Simulation summary

the (001) HfAuIn surface (Cmcm, #63) (8.4 Å thick film) was studied in optB86b-vdW, where its DOS within ~0.2 eV of EF equals 0.608 states/eV per atom. Within HSE06, the (001) surface of TaRh2 (I41/amd) (12.0 Å film) is found to have a DOS within ~0.2 eV of EF of 0.370 states/eV per atom. Experimentally, NdCuGa3 (I4mm) has an ordered moment of 2.13 μB (single crystal, for Nd, 0.3 K, single-crystal neutron diffraction). NdCuGa3 (I4mm, #107) was studied in PBEsol+U, where its DOS within ~0.2 eV of EF equals 0.270 states/eV per atom, its spin polarization near the Fermi level equals -4.84 % and its largest atomic spin magnetic moment equals 3.027 μB. The (001) surface of Pt5P2 (C2/c) (11.0 Å film) was studied in r²SCAN+SOC, where its DOS within ~0.2 eV of EF equals 0.443 states/eV per atom. Within optPBE-vdW, the (100) CuO surface (I4/m, #87) (10.3 Å thick film) is found to have a DOS within ~0.2 eV of EF of 0.592 states/eV per atom. Ta2NbWRu2 (Cmmm, #65) was studied in r²SCAN+rVV10, where its DOS within ~0.2 eV of EF equals 0.664 states/eV per atom. the (10-10) BaTiBi3 surface (P63/mmc, #194) (19.5 Å thick film) was studied in r²SCAN+rVV10, where its DOS within ~0.2 eV of EF equals 0.549 states/eV per atom. Within PBEsol, HfMnIr2 (Fm-3m) is found to have a DOS within ~0.2 eV of EF of 0.269 states/eV per atom, a ⟨vF⟩ of 4.056 10⁵ m/s, a spin polarization near the Fermi level of -32.74 % and a largest atomic spin magnetic moment of 3.876 μB. the (100) Rh3Al surface (I4/mmm, #139) (7.6 Å thick film) was studied in HSE06, where its DOS within ~0.2 eV of EF equals 0.652 states/eV per atom. the (11-20) LaGa2Ge2 surface (P-3m1, #164) (4.4 Å thick film) was studied in HSE06 (remark: doubtful), where its DOS within ~0.2 eV of EF equals 0.281 states/eV per atom. Within HSEsol, the (10-10) surface of Hf2Si (P-62m) (12.5 Å film) is found to have a DOS within ~0.2 eV of EF of 0.480 states/eV per atom. A freestanding sheet of CoSeBr (Pmmn, #59) (1-layer) was studied in r²SCAN+rVV10, where its DOS within ~0.2 eV of EF equals 0.223 states/eV per atom and its largest atomic spin magnetic moment equals 0.199 μB. the (100) RhAu3Cu4 surface (C2/m, #12) (8.0 Å thick film) was studied in HSE06 (remark: doubtful), where its DOS within ~0.2 eV of EF equals 0.282 states/eV per atom. The (010) surface of Pd6AuSb2 (C2/m) (4.1 Å film) was studied in HSE06, where its DOS within ~0.2 eV of EF equals 0.424 states/eV per atom. Within r2SCAN, AlB2-type BaGa2 is found to have a DOS within ~0.2 eV of EF of 0.555 states/eV per atom and a ⟨vF⟩ of 3.455 10⁵ m/s. Ta6Nb (R-3, #148) was studied in r2SCAN, where its DOS within ~0.2 eV of EF equals 1.304 states/eV per atom.